Simulation summary

| Formula | Space group | Case | Functional | Result | expt. |
|---|---|---|---|---|---|
| NbOTe | Pmn21, no. 31 | - | PBEsol | longest distance from O to its first shell of neighbours 2.050 Å | - |
| CaCl2 | Fm-3m, no. 225 | shear strain of +1.12% between the [110] and [001] directions | PBEsol | mean distance to the nearest neighbour 2.857 Å; shortest distance from Cl to its first shell of neighbours 2.857 Å; longest distance from Cl to its first shell of neighbours 2.880 Å | - |
| tetragonal KNbO3 | - | -1% [100] uniaxial strain | PET-OMat-S (machine-learned potential) | volume 13.7 Å³/atom | unstrained KNbO3 (P4mm): volume = 12.98 Å³/atom (diffraction) |
| NbReSi | P-62m, no. 189 | - | MS2 | density of states within about 0.2 eV of the Fermi level 0.687 states/eV per atom | - |